DFT results

- ruthenium aluminide in Pm-3m, #221, Ni substituting for Ru at the (112) antiphase boundary, R = 1/2[11-1], after in-plane sliding away from the ideal structure: RPBE on r2SCAN geometries (remark: not checked against measurements) ΔE_seg (site adjacent to the fault plane, nearest position, negative = segregation favored) 0.245 eV, E_seg at the most stable site near the fault, negative for binding 0.251 eV
- alpha-alumina in R-3c, #167, carbon–nitrogen defect pair (C_O–N_O), charge +3, atom: N with 1 C at 1.29 Å and 3 Al at 1.93 to 2.15 Å, part of the defect: PBEsol ΔSCF on r2SCAN geometries (remark: such values missed their lab check) N 1s BE shift referenced to the nitrogen-on-oxygen defect with charge -1 5.22 eV
- vacancy of O at the head-to-tail 90° domain wall on (011) in polar orthorhombic (Pca21) HfO2, a twin that exchanges b and c, by the operation (a,c,b), charge +2, defect at (0.25, 0.75, 0.75) of the non-polar parent's cell, 3-fold O site, one defect per 74 Å² of wall: LDA on r2SCAN+rVV10 geometries (remark: not checked against measurements; the periodic cell distorts the wall's potential step; uncorrected for its images' field, which can attract the wall) energy difference between the two domains (absolute value) 0.000 eV
- amorphous In-Zn oxide (In:Zn = 2:1), O atom (bonded to 2 In and 2 Zn; 2.98 Å from the defect) at an O vacancy holding two H (charge 0; as two H on metals; the missing O was bonded to 2 In and 2 Zn; nearest metals In at 2.1 Å, Zn at 2.2 Å, Zn at 2.3 Å, In at 2.3 Å and Zn at 3.3 Å): LAK on r2SCAN geometries (remark: such values missed their lab check; a learned potential made the glass) ¹⁷O C_Q 2.24 MHz
- sulfur at the asymmetric (10 -6 -4 1)/(8 -6 -2 -9) grain boundary with 70° misorientation in hexagonal close-packed ruthenium, lowest-energy structure located, 7.94 solutes per nm²: LAK + Landauer transport (remark: the same calculation in r2SCAN missed its lab check on pure metals' clean boundaries; the solute changed the boundary's structure; a lower structure may exist) segregation-induced change in GB specific resistance 0.394 fΩ m², areal resistance 1.16 fΩ m², average probability that an electron coming from the (10 -6 -4 1) grain is reflected 62.4 %, average probability that an electron coming from the (8 -6 -2 -9) grain is reflected 66.9 %, Landauer–Büttiker conductance per unit area 0.5581 ×10¹⁵ S/m²
- reaction Al(Me-amd)* → Al* + Me-amd* on Al/Ni-terminated NiAl(110), Me-amd: N,N'-dimethylacetamidinate: harmonic transition-state theory on optB88-vdW//rev-vdW-DF2 (remark: the same calculation in rev-vdW-DF2 missed its lab check on barriers; the saddle has no imaginary mode on a rigid slab; DFT didn't follow the whole path) log10(k_f/s⁻¹) at 200 °C -2.3, log10(k_f/s⁻¹) at 300 °C -0.1, log10(k_f/s⁻¹) at 400 °C 1.5, log₁₀(k_−1/s⁻¹), reverse step, per site with θ = 1 for each reacting adsorbate, T = 300 °C 10.1
- amorphous SiO2 surface with 4.1 OH groups per nm², gain peak (mostly the umbrella of CH3 bonded to Si) in the infrared difference spectrum (after less before, reacting groups only, field normal to the surface, 20 cm-1 line width) of the step O-H* + O-SiMe2(NMe2)* → (O)2SiMe2* + HNMe2 (earlier: SiMe2(NMe2)2 binds at O-H and loses NMe2 as HNMe2), computational cell 1.5 nm² in area: r2SCAN+rVV10 (remark: such values missed their lab check in r2SCAN+rVV10; one small patch, and a learned potential made the glass; the product may have lower forms) vibrational frequency in the harmonic approximation 1281 1/cm
- Cl-terminated Si(001)-(2×1) under +1.5% in-plane strain, reaction SiCl2(g) + Cl* → SiCl3* (insertion in a surface bond) at a surface Si atom, slab model with a 2.44 nm² lateral cell: ωB97M-V//r2SCAN+rVV10 with a CCSD(T) cluster correction (remark: not checked against measurements) activation energy with respect to the adsorbed reactant 0.51 eV, TS energy vs. separated reactants 0.22 eV, backward reaction barrier 1.94 eV, overall barrier height, largest energy difference between any state and a later, higher one 0.51 eV
- gas-phase reaction Ge(NHtBu)4 → Ge(NHtBu)3 + NHtBu: r2SCAN-D4//PBE0-D3(BJ) (remark: not checked against measurements) bond dissociation enthalpy at 298 K 276.5 kJ/mol
- the gas-phase reaction Si(CH3)3(N(CH3)2) + Si(OH)(OSiH3)3 → Si(OH)(CH3)3 + Si(OSiH3)3(N(CH3)2), second reactant: a molecular model of a lone silanol; surface modeled: silica: ωB97M-V//ωB97X-D3(BJ) (remark: not checked against measurements; part of the path wasn't followed, so the barrier may be higher) ΔH‡(298 K) relative to separated reactants on the singlet surface 61.6 kJ/mol
- clean Si(001)-(2×1) surface, reaction P (second layer) + Si (top layer) → P (top layer) + Si (second layer) (direct exchange between the top two layers; the two bonded atoms swap places directly, with no adatom or vacancy to help), slab model with a 2.36 nm² lateral cell: HSE06-D3(BJ)//r2SCAN+rVV10 (remark: not checked against measurements; a bare dimer is flat rather than buckled in some state; a structure isn't fully relaxed; its electronic state is in doubt) backward reaction barrier 2.17 eV
- IGZO in P2/m, #10, niobium replacing gallium, cation-ordered phase, lowest-total-energy configuration at each defect charge: DD-r2SCAN (remark: not checked against measurements) lowest eigenvalue of the elastic dipole tensor in charge state +2, with the Fermi level at the VBM (positive for lattice expansion) 6.4 eV, elastic dipole P_mid (intermediate eigenvalue, positive for outward expansion of the crystal), charge +2, E_F = VBM 9.3 eV, maximum eigenvalue of the elastic dipole tensor P_ij for q = +2 and E_F = E_VBM (positive = expansive) 20.6 eV
- Σ7 (321)[-111] symmetric tilt grain boundary in fcc Au, elongated normal to the grain boundary at 0 K with transverse dimensions constrained, 44-site bicrystal of least width 5.1 Å, boundaries separated by 12 Å, 450 eV plane-wave cutoff, strain based on the clean bicrystal's length, positive values tensile: DFT (PBEsol) normal stress under 16.5% tensile strain 12.8 GPa, normal stress under 21% tensile strain 9.2 GPa
- La/Cl co-substituted TiO2 (α-PbO2 type, 8 f.u., 1 La replacing Ti and 1 Cl replacing O), stress-free, lowest-energy arrangement identified: HSE06 on r2SCAN+rVV10 geometries (remark: the same calculation in r2SCAN+rVV10 missed its lab check; the α-PbO2-type cell is partly reconstructed; these methods wrongly put other TiO2 phases below rutile; the α-PbO2-type cell's phonons weren't tested) total energy referenced to the rutile polymorph 56.0 meV per formula unit
- Si(NH2)F2-NH2 + H3PO4 reaction in water (Si–N bond breaking, silicon nitride cluster model), 3 added explicit waters, c(etchant) = 1 mol/L, along the associative path: LC-ωPBE-D3(BJ)/SMD//B3LYP-D4 (remark: this method missed its lab check; the change with temperature is unreliable; ωB97M-V's Si-N barriers are far below those from measured etch rates) log₁₀(k_TST/s⁻¹) per bond (80 °C, [etchant] = 1 M) 3.9, log₁₀(k_TST/s⁻¹) per bond (160 °C, [etchant] = 1 M) 5.8
- Si in place of Zr at the 180° domain wall on (100) in polar orthorhombic (Pca21) ZrO2, with the tetragonal pattern kept and the polar layers in register, charge 0, defect at (0, 0, 0) of the non-polar parent's cell, one defect per 51 Å² of wall, wall moving with oxygen staying in its cation tetrahedron: r2SCAN on r2SCAN+rVV10 geometries (remark: not checked against measurements; the defect partly reverses its neighbours; the wall slides freely from some places; the fixed cell favours places midway through a step; depends on the cell's width; a well on the path isn't counted; only estimated from the clean wall's barrier) maximum cumulative energy rise as the domain wall passes the defect, easier direction 0.502 eV, highest overall energy barrier for domain-wall motion past the defect in the harder direction 0.899 eV
- pseudomorphic Co film on V(100): RPBE (remark: the same calculation in r2SCAN+rVV10 missed its lab check on wetting; the slab's magnetism may be an artefact) film growth energy per atom for ML 1 with unstrained bulk metal as the reference (negative sign = wetting) -0.29 eV, incremental formation energy per atom of layer 2 vs. unstrained bulk metal 0.17 eV, incremental formation energy per atom of layer 3 vs. unstrained bulk metal 0.02 eV, energy per unit area to cover the bare substrate with one monolayer taken from the bulk metal -0.51 J/m^2, mean adatom binding energy in the first ML, gas-phase atom reference (positive = bound) 4.64 eV, overlayer-to-subsurface energy difference per atom, E_sub − E_surf, for the first ML capped by one substrate layer 0.22 eV
- otherwise H-covered (11-20) surface of 4H-SiC, reaction C2H5* → H* + C2H4(g) (β-hydride elimination; the group's β H atom goes to the Si atom that bore the alkyl) at two bonded surface atoms (Si-C2H5 and C-H), slab model with a 1.07 nm² lateral cell: r2SCAN+rVV10 TS distance between the H and Si atoms that become bonded 1.63 Å, TS bond length of the C–H bond that is cleaved 1.29 Å, R(Si-C) in the transition-state geometry, shorter of the two bonds broken 2.63 Å, TS bond length of the longer of the two Si–C bonds that are cleaved 2.96 Å, lower bound on the imaginary mode frequency at the first-order saddle point 1225 1/cm
- Li3 Sn4 Zn2 in P63/mmc, #194: r2SCAN meta-GGA unit-cell parameter a 4.509 Å, c-axis lattice parameter 22.128 Å [measured: a = 4.528, c = 22.119 Å (293 K, diffraction)]
- amorphous In-Ga-O with In:Ga = 3:1, O atom (of a hydroxyl; neighbours In at 2.19 Å (which has 6 O), In at 2.29 Å (6 O), In at 2.33 Å (6 O); H at 0.992 Å; 0.99 Å from the defect) at interstitial H (charge +1; as a hydroxyl; nearest metals In at 2.7 Å, In at 2.8 Å, In at 2.8 Å, In at 3.0 Å and In at 3.0 Å): r2SCAN ΔSCF (remark: a learned potential made the glass; includes a lasting rearrangement of the glass; without the cell's charged background, about 0.2 eV higher per unit of positive charge) XPS chemical shift ΔE_b of the O 1s level relative to its mean in the defect-free film 1.02 eV
- trimolybdenum silicide in Pm-3n, #223, interstitial fluorine, another low-lying interstitial site, fluorine adjacent to 1 silicon and 3 molybdenum atoms, 1.35 Å from the nearest silicon position in the perfect crystal: r2SCAN meta-GGA smallest ħω of the three localized F modes in a rigid host lattice 45 meV, second-lowest of the three local vibrational mode energies of F (host atoms fixed) 45 meV, highest vibrational mode energy ħω of F (host atoms fixed) 50 meV
- vacancy of Hf beside a vacancy of S in free-standing monolayer 1T-HfS2: r2SCAN+rVV10 stable charge state at midgap Fermi level 0.00 e
- K + Y system (two neutral atoms in free space), energies in the center-of-mass system, collision at zero impact parameter, lowest state found: scalar-relativistic MP2 (remark: not checked against measurements) r_min(E = 1000 eV) 0.554 Å
- HN(CH3)2 adspecies on the Si termination of CoSi2(111): rev-vdW-DF2 shortest adsorbate-to-substrate N–Si bond distance 2.02 Å, internal C-N bond length of the adsorbate 1.49 Å
- niobium carbide in Fm-3m, #225, vacancy-assisted ruthenium migration, Nb-site species + V_Nb pair, chemical-potential range cut off by elemental precipitation or spontaneous vacancies, stability against other compounds not imposed: optB86b-vdW on r2SCAN geometries (remark: the same calculation in r2SCAN missed its lab check; diffusion in real samples may be far faster) diffusion activation energy at the equilibrium vacancy concentration under Nb-rich conditions 7.73 eV, diffusion activation energy at the equilibrium vacancy concentration under C-rich conditions 7.61 eV
- a-InGaZnO (In:Ga:Zn = 3:2:1), Ga atom (bonded to 6 O; 2.44 Å from the defect) at interstitial H (charge +1; as a hydroxyl; nearest metals Ga at 2.4 Å, In at 2.6 Å, Zn at 2.6 Å, Ga at 2.8 Å and In at 3.1 Å): r2SCAN meta-GGA (remark: not checked against measurements; a learned potential made the glass; without the cell's charged background, about 0.2 eV higher per unit of positive charge; with the core hole its sign may differ) initial-state Ga 1s core-level shift (CLS) from the mean Ga binding energy in the defect-free film -0.13 eV, initial-state Ga 1s core-level shift (CLS) from the same atom's binding energy in the pristine structure 0.14 eV
- an O vacancy with added NH near the interface of amorphous Al2O3 on amorphous InGaZnO4, 1.5 Å into the amorphous InGaZnO4 from interface 1: HSE06 hybrid DFT (remark: one site in one model; this method missed its lab check) isotropic N-14 hyperfine coupling constant of the atom with the largest spin density, charge state +1 34.6 MHz
- amorphous indium aluminum zinc oxide with In:Al:Zn = 3:1:2: DD-PBE0 (remark: a learned potential made the glass; not checked against measurements; larger cells give narrower gaps) computed E_g including tail states 3.38 eV
- zinc-blende indium arsenide, chlorine replacing arsenic: HSE06 + a hydrogenic model with r2SCAN's band mass (remark: spin-orbit coupling matters here, and is left out; this method missed its lab check) (2+/+) double donor level above the valence band 0.41 eV, (2+/+) double donor level below the conduction band 0.01 eV, (+/0) donor level above the valence band 0.43 eV, (+/0) donor level below the conduction band 0.00 eV
- a-Si3N4 slab terminated by NH2 (4.3 nm⁻²) and NH (4.3 nm⁻²), reaction Ru(dmbd)(CO)3 → Ru(dmbd)(CO)2* + CO (Ru(dmbd)(CO)3 = tricarbonyl(2,3-dimethylbutadiene)ruthenium) at a full inhibitor layer of acetic acid (bound by AcOH + NH2* → C2H3O2* + NH3; 4.3 per nm²), 1.16 nm² of surface per supercell: rev-vdW-DF2//r2SCAN+rVV10 (remark: not checked against measurements; its edge-sharing tetrahedra may be unusually reactive; one patch of a glass that a learned potential made; the slab has a lower form) ΔE_rxn (separated reactants → separated products) 2.12 eV
- ordered Hf0.5Zr0.5O2 in Pc, #7, gallium replacing hafnium, total spin moment of 0 μB in the -1 charge state and 1 μB in the -2 charge state: r2SCAN meta-GGA (remark: one charge is never the lowest (negative U); one charge would lose its carrier to a band; the host itself traps this carrier about as well; this method missed its lab check) (−/2−) double acceptor level above the valence band 4.62 eV, (−/2−) double acceptor level below the conduction band -0.16 eV
- adsorbate-free TiN(100), ordered monolayer of the amine C18H39N (R-NH2 → RNH2*, R = octadecyl): BEEF-vdW on rev-vdW-DF2 geometries (remark: not checked against measurements; a small difference, which magnifies errors) reaction energy ΔE_r per molecule inserted into the monolayer (from 3.20 to 3.74 molecules/nm², negative if downhill) -1.4 eV, reaction energy ΔE_r per molecule inserted into the monolayer (from 3.74 to 4.48 molecules/nm², negative if downhill) -2.2 eV